| crystal | symmetry | case | functional | remark | result | lab value |
|---|---|---|---|---|---|---|
| Ba₂VO₃H | Immm, no. 71 | at 6 GPa | DFT (PBEsol) | doubtful: it relaxed to a cell whose proportions differ from the given one's by over 8% | largest single-site spin moment (m_max) 1.216 Bohr magnetons | - |
| AuNdO₂ | R3̄m, no. 166 | - | SevenNet-0 (machine-learned potential) | - | mean atomic volume 15.5 Å^3/atom | - |
| B2 TiAu | Pm3̄m, no. 221 | at 7.5 GPa | DFT-LDA | - | density of states N(E) averaged over approximately EF ± 0.2 eV 1.603 states/eV per atom; average band velocity magnitude at EF 2.912 10⁵ m/s; largest single-site spin moment (m_max) 0.000 Bohr magnetons | TiAu (orthorhombic Pmma) at ambient pressure: ordered moment = 0.15 μB (for Ti, neutron diffraction) |
| CrAl | I4₁/amd, no. 141 | - | PBEsol+DMFT | - | maximum long-time d-shell magnetic moment in the paramagnetic phase 1.876 Bohr magnetons; maximum equal-time d-shell moment 2.686 Bohr magnetons; mass enhancement factor 3.741 | - |
| Ni7Pd2 | P-62m | - | MACE-MPA-0 (machine-learned potential) | - | E_f 0.11 eV atom⁻¹ | - |
| cubic perovskite SrSiO₃ | - | -1.5% biaxial strain in the (001) plane, other dimensions held | DFT (PBEsol) | - | strain energy 7.747 meV per atom; mean biaxial stress (tension positive) -8.255 GPa | - |
| HfSn2SSe5 | P3m1 | +0.75% uniaxial strain along [1-100] | B1WC | - | computed energy band gap 1.44 eV | - |
| Fe₃Se₄ | C2/m, no. 12 | - | DFT (PBEsol) | - | magnetic moment 0.42 μB/atom | saturation moment per atom = 0.09857 μB (experimental value quoted from Adachi 1961) |
| C₁₆H₄F₆N₂S₂ | P1̄, no. 2 | - | DFT-LDA | doubtful | orientationally averaged effective hole mass (harmonic average) 6.614 m_0 | - |
| Hg₃Zn₄Te₇ | Cm, no. 8 | - | BEEF-vdW | doubtful: the gap is so narrow that the bands may be inverted | conduction-band effective mass 0.03 m_0 | - |
| HfTa₂Si₂C₅ | R3m, no. 160 | - | PET-OMAD-S (machine-learned potential) | - | modulus of rigidity (Hill average) 72.43 GPa; E_VRH 193.0 GPa; elastic modulus C11 321.7 GPa; elastic modulus C12 115.3 GPa; elastic modulus C13 127.9 GPa; elastic modulus C33 345.4 GPa | - |
| ScMnF5 | C2/c | - | HISS | doubtful | orientationally averaged effective hole mass (harmonic average) 2.247 m_0 | - |
| Y₂NiAl₄Ge₂ | I4/mmm, no. 139 | - | DFT-LDA | doubtful | density of states N(E) averaged over approximately EF ± 0.2 eV 0.364 states/eV per atom | - |
| Y₂GaAl | P4/mmm, no. 123 | - | DFT-LDA | - | density of states N(E) averaged over approximately EF ± 0.2 eV 0.355 states/eV per atom; average band velocity magnitude at EF 4.808 10⁵ m/s | - |
| YSc₂InC | P4/mmm, no. 123 | - | r2SCAN meta-GGA | - | elastic modulus C33 214.6 GPa; elastic modulus C44 72.09 GPa; VRH Poisson's ratio 0.173; isotropic aggregate VP 6.389 km/s; transverse sound velocity vt of the polycrystalline aggregate 4.019 km/s; ΘD (elastic) 481.6 K | - |
| wurtzite LiBr | P63mc | - | DFT-LDA | without LO-TO splitting | highest optical phonon frequency at Γ 359 cm⁻¹ | LiBr (Fm-3m): highest zone-centre phonon = 170 cm⁻¹ (film, far-infrared transmission) |